Computed values

Formula, Symmetry, Case, Method, Remark, Result, experiment
In4NPSb2, I-4, -, PET-OMat-S (machine-learned potential), -, ΘD (elastic) 233.0 K, -
In4AlN2Sb3, R3m, -, SevenNet-l3i5 (machine-learned potential), without LO-TO splitting, highest optical phonon frequency at Γ 632 cm⁻¹, -
magnetite (Fe3O4), Fd-3m, "+3% uniaxial strain along [001], other dimensions held", GGA-PBEsol, -, magnetic moment per atom 0.9 μ_B/atom, "unstrained Fe3O4 (inverse spinel, Fd-3m): saturation moment per atom = 0.586 μB (low temperature)"
CaIrGaSi, R3m, lattice fixed to that of CaIrGaAl, GGA-PBEsol, -, calculated bandgap energy 0.0 eV, -
ScGaAlN3, P3m1, +0.5% uniaxial strain along [1-100], r²SCAN, -, lowest zone-center optical phonon frequency (negative if imaginary) 135.4 cm⁻¹; Tr(κL)/3 at room temperature 10.35 W/mK; in-plane (⊥ c) lattice thermal conductivity at room temperature 11.37 W/mK; phonon thermal conductivity along the c-axis at room temperature 8.306 W/mK; isotropic average of the lattice thermal conductivity tensor at room temperature in the absence of isotopic disorder 10.38 W/mK, -
LaTaO4, Cmc2_1, -, r²SCAN, without LO-TO splitting, highest optical phonon frequency at Γ 828 cm⁻¹, "LaTaO4 (P21/c): highest zone-centre phonon = 832 cm⁻¹ (polycrystal, 97.5% dense, infrared reflectivity fit)"
Zn3SSeTe, Imm2, -, LDA, -, conduction-band effective mass 0.11 m_e, -
MgLaAuGa, F-43m, -, MS-PBEl, -, cell volume per atom 23 Å³ per atom, -
LiO, P-6m2, P = 12 GPa, r²SCAN, -, unit-cell edge length a 2.976 Å; unit cell dimension c 3.799 Å; mass density 2.615 g/cm^3; nearest-neighbor distance averaged over all atoms 1.746 Å; shortest Li–neighbor distance in the first coordination shell 1.879 Å; longest Li bond length in the first coordination shell 2.061 Å, LiO (P63/mmc) at ambient pressure: density = 2.26 g/cm³
Ga3PN2, Cmc2_1, -, HSE, -, lowest zone-center optical phonon frequency (negative if imaginary) 116.3 cm⁻¹, -
Ti6InSn, Pm-3, -, PET-OMAD-S (machine-learned potential), without LO-TO splitting, highest optical phonon frequency at Γ 274 cm⁻¹, -
AlZr2Au3, P4/mmm, -, HSE, -, cell volume per atom 18 Å³ per atom, -